{"compound": "Al6P3AsSb2", "space_group": "#156", "method": "HSE06", "theoretical max. energy gap near E_F [eV]": 0.789, "theoretical highest occupied to lowest unoccupied eigenvalue gap [eV]": 0.789}
{"compound": "Al2Ga6N5P3", "space_group": "#6", "method": "HSE06", "theoretical max. energy gap near E_F [eV]": 0.926, "theoretical highest occupied to lowest unoccupied eigenvalue gap [eV]": 0.926}
{"compound": "ScYO3", "space_group": "#62", "system": "La_Sc, 12.5% La", "method": "optB88-vdW", "theoretical max. energy gap near E_F [eV]": 4.154, "theoretical highest occupied to lowest unoccupied eigenvalue gap [eV]": 4.154, "measured": "ScYO3 (amorphous): band gap = 6.0 eV (film)"}
{"compound": "β-PtO2", "space_group": "#58", "method": "GW (G₀W₀@r2SCAN)", "theoretical max. energy gap near E_F [eV]": 1.438, "theoretical highest occupied to lowest unoccupied eigenvalue gap [eV]": 1.438, "measured": "PtO2 (P-3m1): band gap = 1.3 eV (film, optical)"}
{"compound": "orthorhombic Mn2Ca3O7", "space_group": "#36", "method": "DSH", "remark": "not the ground state", "theoretical max. energy gap near E_F [eV]": 1.943, "theoretical highest occupied to lowest unoccupied eigenvalue gap [eV]": 1.943, "maximum site-projected spin moment [μ_B]": 2.942, "measured": "band gap = 1.29 eV (polycrystal, 295 K, diffuse reflectance)"}
{"compound": "CrLa3BeS7", "space_group": "#173", "method": "DD-r2SCANH", "remark": "not the ground state", "theoretical max. energy gap near E_F [eV]": 2.096, "theoretical highest occupied to lowest unoccupied eigenvalue gap [eV]": 2.096, "maximum site-projected spin moment [μ_B]": 2.941}
{"compound": "Al4NP2As", "space_group": "Cm", "system": "neutral N-on-As antisite, 32-atom cell", "method": "HSE06", "theoretical max. energy gap near E_F [eV]": 0.977, "theoretical highest occupied to lowest unoccupied eigenvalue gap [eV]": 0.977}
{"compound": "W2Se3Te", "space_group": "Pmm2", "system": "Cl substituting for Te, 1 in 4", "method": "optB88-vdW", "theoretical max. energy gap near E_F [eV]": 0.695, "theoretical highest occupied to lowest unoccupied eigenvalue gap [eV]": 0.000}
{"compound": "K2BaBiH", "space_group": "P2/m", "method": "LDA", "theoretical max. energy gap near E_F [eV]": 0.285, "theoretical highest occupied to lowest unoccupied eigenvalue gap [eV]": 0.285}
{"compound": "ilmenite-type SnCaO3", "method": "AM05", "theoretical max. energy gap near E_F [eV]": 3.200, "theoretical highest occupied to lowest unoccupied eigenvalue gap [eV]": 3.200, "measured": "band gap = 4.4 eV (powder, optical absorption)"}
{"compound": "rock salt ZnO", "space_group": "#225", "system": "vanadium-for-Zn substitution, 12.5% V", "method": "r2SCAN+SOC", "theoretical max. energy gap near E_F [eV]": 1.700, "theoretical highest occupied to lowest unoccupied eigenvalue gap [eV]": 0.000, "measured": "undoped ZnO (hexagonal): band gap = 3.44 eV (direct, at low temperature)"}
{"compound": "Au4K16TeCl11", "space_group": "#139", "method": "M11", "remark": "doubtful", "theoretical max. energy gap near E_F [eV]": 5.584}
{"compound": "Ga2In5P6As", "space_group": "#8", "system": "Cd_In (site 1 of 5), 20% Cd", "method": "v2-sregTM", "theoretical max. energy gap near E_F [eV]": 0.918, "theoretical highest occupied to lowest unoccupied eigenvalue gap [eV]": 0.000}
{"compound": "SnCa2O4", "space_group": "#55", "system": "As_O (4-fold site), 1 in 16", "method": "AM05", "remark": "doubtful", "theoretical max. energy gap near E_F [eV]": 1.108, "measured": "undoped SnCa2O4 (Pbam): band gap = 5.05 eV"}
{"compound": "Zr2Pt2GaBi", "space_group": "I-42d", "system": "Ge substituting for Ga, 1 in 4", "method": "PBEsol", "theoretical max. energy gap near E_F [eV]": 0.955, "theoretical highest occupied to lowest unoccupied eigenvalue gap [eV]": 0.000}
{"compound": "CaF2", "space_group": "#62", "method": "HSE06", "theoretical max. energy gap near E_F [eV]": 9.848, "theoretical highest occupied to lowest unoccupied eigenvalue gap [eV]": 9.848, "measured": "CaF2 (Fm-3m): band gap = 12.0 eV"}
{"compound": "chalcopyrite CdGeP2", "space_group": "#122", "system": "Cu_Ge, 1 in 10", "method": "PBEsol", "theoretical max. energy gap near E_F [eV]": 0.709, "theoretical highest occupied to lowest unoccupied eigenvalue gap [eV]": 0.000, "measured": "undoped CdGeP2 (I-42d): band gap = 1.72 eV"}
{"compound": "AlIn2P2Sb", "space_group": "#8", "method": "optB88-vdW", "theoretical max. energy gap near E_F [eV]": 0.526, "theoretical highest occupied to lowest unoccupied eigenvalue gap [eV]": 0.526}
{"compound": "AgKF4", "space_group": "#140", "system": "Au_Ag, 1 in 4", "method": "DD-RSH-CAM", "theoretical max. energy gap near E_F [eV]": 7.648, "theoretical highest occupied to lowest unoccupied eigenvalue gap [eV]": 7.648}
{"compound": "AgInGeS4", "space_group": "I-4", "system": "Se substituting for S, 1 in 20", "method": "TASK", "theoretical max. energy gap near E_F [eV]": 2.717, "theoretical highest occupied to lowest unoccupied eigenvalue gap [eV]": 2.717}
{"compound": "ScCaAsO", "space_group": "#51", "system": "S_O, 1 in 8", "method": "HSE06", "theoretical max. energy gap near E_F [eV]": 0.615, "theoretical highest occupied to lowest unoccupied eigenvalue gap [eV]": 0.615}
{"compound": "InSc4YN6", "space_group": "#6", "method": "HSE06", "theoretical max. energy gap near E_F [eV]": 1.566, "theoretical highest occupied to lowest unoccupied eigenvalue gap [eV]": 1.566}
{"compound": "ZnHgSeTe", "space_group": "#6", "method": "TPSSh", "theoretical max. energy gap near E_F [eV]": 0.569, "theoretical highest occupied to lowest unoccupied eigenvalue gap [eV]": 0.569}
{"compound": "PtKRbTe2", "space_group": "#44", "method": "mBEEF", "theoretical max. energy gap near E_F [eV]": 1.217, "theoretical highest occupied to lowest unoccupied eigenvalue gap [eV]": 1.217}
{"compound": "Cd2MgCl6", "system": "Va_Cl (q = 0) (next to 3 Cd) in a sheet, 27-atom cell", "method": "HSEsol", "theoretical max. energy gap near E_F [eV]": 2.820, "theoretical highest occupied to lowest unoccupied eigenvalue gap [eV]": 1.216, "net spin magnetisation per cell [μ_B]": 1, "maximum site-projected spin moment [μ_B]": 0.125}
{"compound": "Sn3Pb4S5Se2", "space_group": "#8", "system": "Pb_Sn (q = 0) (site 1 of 3), 42-atom cell", "method": "HISS", "remark": "doubtful: the cells may differ in a second way, such as a distortion that only some of them made, so their differences needn't come from the stated change", "theoretical max. energy gap near E_F [eV]": 0.506, "theoretical highest occupied to lowest unoccupied eigenvalue gap [eV]": 0.506}
{"compound": "Hg2OCl", "space_group": "#2", "system": "Ga_Hg (2-fold site), 1 in 16", "method": "HSE06", "theoretical max. energy gap near E_F [eV]": 2.449, "theoretical highest occupied to lowest unoccupied eigenvalue gap [eV]": 0.000}
{"compound": "CdMgSe2", "space_group": "#26", "system": "Zn_Cd, 1 in 8", "method": "HSEsol", "theoretical max. energy gap near E_F [eV]": 2.437, "theoretical highest occupied to lowest unoccupied eigenvalue gap [eV]": 2.437}
{"compound": "NiBa3O4", "space_group": "#167", "method": "MN15", "theoretical max. energy gap near E_F [eV]": 5.237, "theoretical highest occupied to lowest unoccupied eigenvalue gap [eV]": 5.237, "maximum site-projected spin moment [μ_B]": 1.472}
{"compound": "Te2Se", "space_group": "#160", "system": "Se_Te (q = 0) (3-fold site), 48-atom cell", "method": "Hartree-Fock", "theoretical max. energy gap near E_F [eV]": 5.616, "theoretical highest occupied to lowest unoccupied eigenvalue gap [eV]": 5.616}
{"compound": "coesite (SiO2)", "space_group": "C2/c", "system": "Li substituting for Si (site 1 of 2), 1 in 8", "method": "DD-r2SCANH", "remark": "doubtful", "theoretical max. energy gap near E_F [eV]": 4.279, "measured": "undoped SiO2 (phase not stated): band gap = 9.0 eV (indirect)"}
{"compound": "AlCa2GeP", "space_group": "#11", "system": "Va_Ge (q = 0), 30-atom cell", "method": "BLYP", "theoretical max. energy gap near E_F [eV]": 0.305, "theoretical highest occupied to lowest unoccupied eigenvalue gap [eV]": 0.265}